t-hafnium dioxide, +1.8% shear strain between [001] and [110]
functional: HSE06
remark: without LO-TO splitting
highest-frequency Γ mode without LO–TO splitting: 676 cm-1
experiment: unstrained HfO2 (P21/c): highest zone-centre phonon 773 cm⁻¹ (Raman scattering)

gallium aluminum arsenide Ga2AlAs3 (I-4m2), +2% biaxial strain in the (001) plane
functional: r²SCAN
remark: without LO-TO splitting
highest-frequency Γ mode without LO–TO splitting: 369 cm-1

Al2BrCuSe3 (Cm), on the lattice of CuAl2Se3I
functional: GGA-PBEsol
remark: without LO-TO splitting
highest-frequency Γ mode without LO–TO splitting: 390 cm-1

ordered SnS0.2Se0.4Te0.4 (R3m), on the lattice of Pb5SSe2Te2
functional: r²SCAN
remark: without LO-TO splitting
highest-frequency Γ mode without LO–TO splitting: 189 cm-1